First-principles data

## Ga6KNa3 in I4mm, at 3 GPa
DFT-r2SCAN results
cell volume per atom: 22 A^3/atom

## Cl4Na2Ni in I41/amd, spins ferromagnetic
DFT-PBEsol results
maximum site-projected spin moment: 1.427 μB

## La4O9Y2 in C2/m, -0.75% biaxial strain in the (100) plane
RPBE results
hole conductivity effective mass (directional harmonic mean): 1.803 m0

## GaIn5Sb6 in Pm, +1.2% uniaxial strain along [010]
DFT-PBEsol results
longest In bond length in the first coordination shell: 2.850 Å
mean lateral strain ε_lat: -0.352 %

## MoO12W3 in R-3, +2% biaxial strain in the (11-20) plane, other dimensions held
DFT-PBE results
⟨d_NN⟩: 1.936 Å
shortest O nearest-neighbour distance: 1.929 Å
longest O bond length in the first coordination shell: 1.956 Å

## YAlO3 in Pnma
DFT-PBE results
formation energy from the elements: -3.3 eV/atom
experiment: formation enthalpy -1813.4 kJ/mol (perovskite, 298 K)

## Ge2SbScTe5 in P3m1
PBE0 results
calculated energy gap: 1.3 eV

## bismuth(III) chloride (BiCl3), free-standing 2D crystal
DFT-HSE06 results
E_vac − E_CBM: 4.2 eV

## Mg2O3Zn in P-3m1, -1% biaxial strain in the (0001) plane
DFT-PBEsol results
energy relative to the unstrained structure: 1.922 meV/atom
mean in-plane normal stress in the tension-positive convention: -2.632 GPa

## MgIrP2 in R3m, at 1 GPa
DFT-PBE results
volumetric strain: -1.135 %

## AgBr2Cu in P3m1
SevenNet-l3i5+D3(BJ) (machine-learned potential) results
formation energy from the elements: -0.3 eV/atom

## dichromium pentafluoride (Cr2F5) in C2/c
DFT-PBE results
bulk modulus B_0: 42 GPa

## HfO6Sr2Ti in Fm-3m, -1% biaxial strain in the (001) plane
DFT-PBEsol results
ρ_calc: 6.566 g/cm3
⟨d_NN⟩: 2.117 Å
shortest Sr nearest-neighbour distance: 2.798 Å
longest Sr bond length in the first coordination shell: 2.820 Å
out-of-plane strain normal to (001): 0.548 %

## K3Nb2O9Ta in Amm2, +3% biaxial strain in the (100) plane
DFT-r2SCAN results
electron effective mass m*: 0.62 m0

## ditantalum pentoxide (Ta2O5) in Pmmn, +0.75% uniaxial strain along [010]
HSE06@PBE results
calculated energy gap: 4.1 eV
experiment: unstrained Ta2O5 (Amm2): band gap 4.0 eV (powder, diffuse reflectance)

## F6Rb2Th in P-62m
DFT (LDA) results
cell volume per atom: 16 A^3/atom
experiment: volume 17.29 Å³/atom (diffraction)

## SSe2Zn3 in I-4m2
revPBE+D3(BJ) results
calculated energy gap: 1.8 eV

## AlAuIN in R3m
rev-vdW-DF2 results
density of electronic states g(E) within roughly 0.2 eV on either side of the Fermi level: 0.332 states/eV per atom
mean magnitude of the group velocity on the Fermi surface: 6.351 10⁵ m/s

## Ag3Sn2Ta3 in P4mm
PET-OMat-S (machine-learned potential) results
polycrystalline shear modulus in the Voigt-Reuss-Hill approximation: 31.78 GPa
Young's modulus (Voigt–Reuss–Hill average): 87.13 GPa
C11: 143.1 GPa
C12: 117.8 GPa
C13: 90.14 GPa
C33: 136.1 GPa

## CsLuO6Ti2 in Amm2
SevenNet-l3i5 (machine-learned potential) results
remark: without LO-TO splitting
highest Γ-point phonon frequency: 702 1/cm

## Cu3Zn2 in R-3m
DFT-PBEsol results
cell volume per atom: 12 A^3/atom

## discandium carbide (Sc2C) in P-3m1
DFT-PBE results
density of electronic states g(E) within roughly 0.2 eV on either side of the Fermi level: 0.899 states/eV per atom
mean magnitude of the group velocity on the Fermi surface: 2.088 10⁵ m/s
orientation-averaged ρλ product: 16.23 10⁻¹⁶ Ω m²
bulk resistivity × MFP, basal plane: 12.69 10⁻¹⁶ Ω m²

## InAl3O6 in R-3
DFT-PBEsol results
bulk modulus B_0: 182 GPa

## Co3Ge2SiTi3 in P-62m
DFT-PBEsol results
net magnetic moment μ: 0.0 Bohr magnetons per atom

## Heusler TiFe2Sn in Fm-3m, -0.5% biaxial strain in the (001) plane
LAK results
calculated lowest direct bandgap: 0.763 eV

## Al2SSe in P-6m2, -2.4% biaxial strain in the (0001) plane
PBE+D3(BJ) results
cell volume per atom: 22 A^3/atom

## Zr5Al2C3 in R-3m, +3% uniaxial strain along [11-20]
PBE+rVV10L results
density of electronic states g(E) within roughly 0.2 eV on either side of the Fermi level: 0.305 states/eV per atom

## S3SeTiW in P3m1, at 6 GPa
GFN1-xTB (tight binding) results
cell volume per atom: 16 A^3/atom

## GeSi in P3m1, +1.2% uniaxial strain along [11-20]
GFN1-xTB (tight binding) results
remark: without LO-TO splitting
highest Γ-point phonon frequency: 432 1/cm
experiment: Si0.5Ge0.5 (diamond-type random alloy, Fd-3m): highest zone-centre phonon 490 cm⁻¹ (film, 300 K, Raman scattering)

## LuGaAl2O6 in R3
DFT-PBE results
hole conductivity effective mass (directional harmonic mean): 3.087 m0

## LiCaMg2 in P4/mmm
DFT-PBEsol results
cell volume per atom: 25 A^3/atom

## Co2FeMnNi2Pt2 in P4/mmm, +2.4% biaxial strain in the (001) plane, other dimensions held
PET-OMat-S (machine-learned potential) results
energy relative to the unstrained structure: 16.41 meV/atom
mean in-plane normal stress in the tension-positive convention: 8.444 GPa